{"formula": "W4Al3", "sg": "I4/mmm", "xc": "PBEsol", "average volume per atom [Å^3/atom]": 15.3}
{"formula": "Al1 Ga2 N2 P1", "sg": "No. 156", "xc": "HSE06", "average volume per atom [Å^3/atom]": 13.8}
{"formula": "Se2 Ta1", "sg": "No. 166", "xc": "rVV10", "average volume per atom [Å^3/atom]": 23.2, "experimental value": "Se2 Ta1 (P63/mmc): volume = 21.75 Å³/atom (diffraction)"}
{"formula": "CdZn3S3Se", "sg": "R3m", "xc": "r2SCAN", "average volume per atom [Å^3/atom]": 21.7}
{"formula": "As2 Co2 Ta1", "sg": "No. 164", "xc": "HSE06", "average volume per atom [Å^3/atom]": 14.4}
{"formula": "Ir4P4Te3S", "sg": "R3", "case": "-1.5% biaxial strain in the (0001) plane", "xc": "PBEsol", "average volume per atom [Å^3/atom]": 17.2}
{"formula": "Mn1 Si2", "sg": "No. 181", "xc": "MS-PBEl", "average volume per atom [Å^3/atom]": 11.6}
{"formula": "Ti2Ir2BiSb", "sg": "P-4m2", "xc": "r2SCAN", "average volume per atom [Å^3/atom]": 19.9}
{"formula": "Ag2 Pb1 Se4 Zn1", "sg": "No. 82", "xc": "r2SCAN", "average volume per atom [Å^3/atom]": 27.1}
{"formula": "Ca2 Cd1 Pd2", "sg": "No. 71", "xc": "r2SCAN", "average volume per atom [Å^3/atom]": 22.6}
{"formula": "C3 Cd2 N6 Zn1", "sg": "No. 12", "case": "-1% biaxial strain in the (010) plane", "xc": "optPBE-vdW", "average volume per atom [Å^3/atom]": 12.7}
{"formula": "Ce2 Co1 Fe3 P4", "sg": "No. 21", "xc": "HSE06", "average volume per atom [Å^3/atom]": 14.1}
{"formula": "Mg2 Si1", "sg": "No. 225", "xc": "vdW-DF-C09", "average volume per atom [Å^3/atom]": 21.5, "experimental value": "volume = 21.34 Å³/atom (diffraction)"}
{"formula": "Sr2CaPbTe4", "sg": "P2/m", "case": "+0.5% uniaxial strain along [001]", "xc": "MACE-MPA-0 (machine-learned potential)", "average volume per atom [Å^3/atom]": 36.2}
{"formula": "ordered Al0.5In0.5GaS2Se", "sg": "No. 1", "xc": "vdW-DF2", "average volume per atom [Å^3/atom]": 26.2}
{"formula": "Co4 Ni5", "sg": "No. 139", "xc": "EAM (force field)", "average volume per atom [Å^3/atom]": 11.0}
{"formula": "Si1 Te1", "sg": "No. 36", "xc": "r2SCAN+rVV10", "average volume per atom [Å^3/atom]": 28.7}
{"formula": "Pb1 Se2 Te2 Zn3", "sg": "No. 8", "xc": "OFR2", "average volume per atom [Å^3/atom]": 27.6}
{"formula": "Te1 Zn1", "case": "-1% biaxial strain in the (001) plane", "xc": "r2SCAN", "average volume per atom [Å^3/atom]": 28.3, "experimental value": "unstrained Te1 Zn1 (F-43m): volume = 28.22 Å³/atom (diffraction)"}
{"formula": "rock-salt ZnO", "sg": "Fm-3m", "xc": "r2SCAN", "average volume per atom [Å^3/atom]": 9.8, "experimental value": "ZnO (P63mc): volume = 11.90 Å³/atom (298 K, diffraction)"}
{"formula": "Cu1 S1 Se2 Sn1 Y1", "sg": "No. 9", "case": "+2.4% biaxial strain in the (100) plane", "xc": "PBEsol", "average volume per atom [Å^3/atom]": 23.2}
{"formula": "NaPbTlBr6", "sg": "P312", "xc": "SevenNet-l3i5+D3(BJ) (machine-learned potential)", "average volume per atom [Å^3/atom]": 32.8}
{"formula": "Ga1 Mg1 Ru1", "sg": "No. 47", "xc": "r2SCAN+rVV10", "average volume per atom [Å^3/atom]": 17.9}
{"formula": "Ag1 Au5 Pt2", "sg": "No. 139", "xc": "EAM (force field)", "average volume per atom [Å^3/atom]": 16.3}